C6H2Br2ClF (P21/c): calculated and measured properties

Volume. Experiment gives 15.79 Å³/atom (173 K, diffraction). Calculations give 15.13 Å³/atom with r²SCAN+rVV10.